First-principles data

Calculations on rhombohedral Au₇Ge₂K₄ in #166 with DFT (r2SCAN) yield a volume of 26.4 Å^3/atom. Experiment gives it a volume of 25.47 Å³/atom (diffraction). With r2SCAN, averaged at 300 K, we obtain for hexagonal sodium phosphide in #194 a ⟨m_h*⟩ of 2.113 m_0.